Si (Pm-3m) by GGA-PBE -> mean atomic volume 16.3 Å3/atom; vs observed: Si (Fd-3m): volume = 20.02 Å³/atom (300 K, diffraction)
LiVNbO<sub>4</sub> (lithium vanadium niobium oxide) (P4<sub>3</sub>22, No. 95) by DFT-LDA (remark: not the ground state; doubtful: it includes the strain energy of another functional's geometry) -> formation energy from the elements -2.62 eV/atom
PbSiF<sub>6</sub> (R-3, No. 148), biaxial ε<sub>∥</sub> = +1%, (10-10) plane by DFT-LDA -> calculated minimum direct band gap 5.716 eV
HgZnS<sub>2</sub> (mercury zinc sulfide) (P3m1, No. 156) by PET-OMAD-S+D3(BJ) (machine-learned potential) -> c<sub>44</sub> 18.89 GPa
SiO<sub>2</sub> (I4<sub>1</sub>/amd, No. 141), biaxial ε<sub>∥</sub> = +1.5%, (100) plane by revPBE -> mean atomic volume 9.1 Å3/atom; vs observed: unstrained SiO2 (P3121): volume = 12.56 Å³/atom (diffraction)
YInN<sub>2</sub> (yttrium indium nitride) (P4/mmm, No. 123) by DFT-LDA -> mean atomic volume 13.3 Å3/atom
WMo<sub>3</sub>N<sub>4</sub> (tungsten molybdenum nitride) (P2/m, No. 10) by PET-MAD-S 1.6 (machine-learned potential) -> mean atomic volume 10.0 Å3/atom
SnSi<sub>5</sub> (tin silicide) (P3m1, No. 156) by r²SCAN (remark: doubtful: the gap is so narrow that the bands may be inverted) -> average electron effective mass 0.28 mₑ
GeSe (P63/mmc) by DFT-LDA -> bulk modulus 65 GPa; vs observed: GeSe (Pnma): bulk modulus = 37.9 GPa
MgZnO<sub>2</sub> (magnesium zinc oxide) (P3m1, No. 156), biaxial ε<sub>∥</sub> = +0.5%, (0001) plane by rigid-ion Morse (force field) -> strain-induced change in total energy 0.278 meV per atom, average in-plane stress (tensile positive) 0.723 GPa
Ag<sub>2</sub>SnCl<sub>6</sub> (silver tin chloride) (P4/mnc, No. 128) by GGA-PBE -> formation energy from the elements -0.72 eV/atom
intermetallic Mo<sub>5</sub>Ag (P2/m, No. 10), under uniaxial strain of -2% in the [001] direction by GGA-PBE -> mean atomic volume 16.0 Å3/atom
Cu2Sb2Se5, sheet, +1% biaxial strain in its plane by vdW-DF-cx -> work function Φ 5.07 eV
Cr<sub>3</sub>CoAs<sub>4</sub> (chromium cobalt arsenide) (P2/m, No. 10) by GGA-PBEsol -> density of states N(E) averaged over approximately E<sub>F</sub> ± 0.2 eV 0.762 states/eV per atom, spin polarization ratio near the Fermi energy -0.32 %, max. atomic spin moment m<sub>s</sub> 2.363 μ_B
LaScTa2O8 (Cm), +1.5% uniaxial strain along [001] by SevenNet-0 (machine-learned potential) -> strain-induced change in total energy 1.200 meV per atom, applied uniaxial stress (σ > 0 for tension) 1.828 GPa
MnCoPd3Ni3 (P-4m2), -2% biaxial strain in the (001) plane by GGA-PBE -> density of states N(E) averaged over approximately E<sub>F</sub> ± 0.2 eV 1.079 states/eV per atom, spin polarization ratio near the Fermi energy -64.71 %, max. atomic spin moment m<sub>s</sub> 3.781 μ_B, strain-induced change in total energy 7.850 meV per atom, average in-plane stress (tensile positive) -4.863 GPa
Rb<sub>4</sub>CuPBr<sub>3</sub> (P-6m2, No. 187) by GGA-PBE -> density of states N(E) averaged over approximately E<sub>F</sub> ± 0.2 eV 0.234 states/eV per atom, max. atomic spin moment m<sub>s</sub> 0.025 μ_B
Au7Ag3Sn2Bi3 (P3m1), at 6 GPa by GGA-PBE -> density of states N(E) averaged over approximately E<sub>F</sub> ± 0.4 eV 0.341 states/eV per atom
YAlN<sub>2</sub> (yttrium aluminum nitride) (Pmmn, No. 59) by GGA-PBEsol -> D<sub>calc</sub> 5.215 g/cm^3, average nearest-neighbor distance ⟨d<sub>NN</sub>⟩ 2.121 Å, unit-cell edge length a 3.111 Å, unit-cell parameter b 4.701 Å, c-axis length 6.266 Å, average Y-site bond length (6 nearest neighbors) 2.346 Å
BaCaHf<sub>2</sub>O<sub>6</sub> (barium calcium hafnium oxide) (P4mm, No. 99) by HSE -> calculated band gap 4.97 eV
CaHgI3 (R3c) by PET-MAD-S 1.6 (machine-learned potential) -> mean atomic volume 40.4 Å3/atom
AlLu2O6Y (No. 155) by MACE-MPA-0 (machine-learned potential) -> formation energy from the elements -3.39 eV/atom
Sr<sub>3</sub>SnZr<sub>2</sub>O<sub>9</sub> (strontium tin zirconium oxide) (Cmmm, No. 65), P = 12 GPa by r²SCAN+rVV10 -> mean atomic volume 13.1 Å3/atom
BaNi2Ga2O7 (C2/c) by r²SCAN -> max. atomic spin moment m<sub>s</sub> 1.850 μ_B
GaB<sub>3</sub>N<sub>2</sub>Sb<sub>2</sub> (R3m, No. 160) by vdW-DF-C09 -> density of states N(E) averaged over approximately E<sub>F</sub> ± 0.2 eV 0.121 states/eV per atom
GaAl2PAs2 (I-4m2), at 2 GPa by PBE+D3 -> mean atomic volume 21.8 Å3/atom
In<sub>2</sub>Ga<sub>4</sub>P<sub>5</sub>As (Cm, No. 8), ε = -3.6% along [100], all other strain components zero by GGA-PBEsol -> average nearest-neighbor distance ⟨d<sub>NN</sub>⟩ 2.364 Å, minimum distance from Ga to its nearest neighbors 2.289 Å, first-shell Ga bond distance (max.) 2.396 Å
TaNb<sub>2</sub>C<sub>3</sub> (tantalum niobium carbide) (P-3m1, No. 164) by PET-OMAD-S (machine-learned potential) -> G<sub>H</sub> 140.6 GPa, Hill Young's modulus E<sub>H</sub> 361.6 GPa, c<sub>11</sub> 462.1 GPa, c<sub>12</sub> 173.0 GPa, c<sub>13</sub> 211.8 GPa, c<sub>33</sub> 416.6 GPa
LiNbO3-type ZnGeO3 (R3c), +2% biaxial strain in the (10-10) plane by GGA-PBE (remark: doubtful) -> first-shell O bond distance (max.) 2.047 Å
L12 La<sub>3</sub>In (Pm-3m, No. 221) by GGA-PBE -> density of states N(E) averaged over approximately E<sub>F</sub> ± 0.2 eV 1.470 states/eV per atom
ZrNiSi<sub>2</sub> (zirconium nickel silicide) (Pmn2<sub>1</sub>, No. 31) by GGA-PBEsol -> mean atomic volume 14.1 Å3/atom
MgHf<sub>2</sub>O<sub>5</sub> (magnesium hafnium oxide) (Cmcm, No. 63) by GGA-PBEsol -> calculated band gap 4.84 eV